Computed values

| formula | space group | theory | calculated Eg [eV] | experimental value |
|---|---|---|---|---|
| zirconium diselenide (ZrSe2) | P-3m1 | HSE06+D3 | 0.54 | band gap = 1.2 eV (1T) |
| BaGa2GeSe6 | P1 | r2SCANh | 2.97 | BaGa2GeSe6 (trigonal, R3): band gap = 2.22 eV |
| Sc3RhZn2 | Cmmm | DFT-r2SCAN | 0.00 | - |
| HgZnTeSe | R3m | HSE06+D3 | 0.67 | - |
| Zr4BN | Imma | DFT-r2SCAN | 0.00 | - |
| InGa2As3 | Cc | DD-RSH-CAM with spin-orbit coupling | 1.04 | - |
| RhSbTe | P2_13 | DFT-r2SCAN | 0.53 | - |
| K2Pd3Se4 | Fddd | DFT-HSE06 | 1.46 | - |
| Mg2RuH6 | Fm-3m | DD-r2SCANH with spin-orbit coupling | 5.17 | - |
| Ca3InN3 | P63/m | DD-RSH-CAM with spin-orbit coupling | 1.68 | - |
| Mg3HgO4 | Cm | DFT-HSE06 | 2.18 | - |
| LiPaPd6 | P4/mmm | DFT-r2SCAN | 0.00 | - |